Simulation summary

Experiment gives TiO2 (rutile, P42/mnm) an electron affinity of 3.9 eV (approximate). When the (100) surface of rutile TiO2 (P42/mnm) (11.5 Å film) is calculated with HSE, the electron affinity χ is 5.02 eV. When a neutral Te vacancy (next to 3 Ta) in TaMoTe4 (P-6m2) (24-atom cell, from the pure elements) is calculated with r2SCAN+rVV10 (remark: doubtful: it includes the strain energy of another functional's geometry), the E_form is 2.48 eV. We ran LDA on VTl3Se2S2 (#42) (remark: doubtful: it includes the strain energy of another functional's geometry) and found that its formation energy referenced to the I-43m phases of Tl3VSe4 and Tl3VS4 is -2.143 meV atom⁻¹. We ran SevenNet-l3i5 (machine-learned potential) on Ru4Mn8Si3Ge (#215) and found that its B_0 is 219 GPa. We ran r2SCAN+D3(BJ) on a 2D sheet of IrBr3 (#12) (2 layers thick) and found that its mean distance to the closest neighbouring atom is 2.492 Å, its out-of-plane distance between the outermost atoms is 8.832 Å and its average layer-to-layer distance is 6.043 Å. When the (110) surface of InP (F-43m) is measured, the electron affinity is 4.4 eV ((110) face, derived from the photoelectric threshold). We ran LDA on the (110) zincblende InP surface (4.2 Å thick layer) and found that its electron affinity χ is 3.70 eV. When GaInPSb (#160) is calculated with PBE+D3(BJ) (remark: doubtful: it includes the strain energy of another functional's geometry), the ΔE_f is -0.04 eV atom⁻¹. We ran SevenNet-l3i5 (machine-learned potential) on the (100) surface of CaSb2 (Cmcm) (11.4 Å film) and found that its surface energy per unit area is 0.45 J m⁻².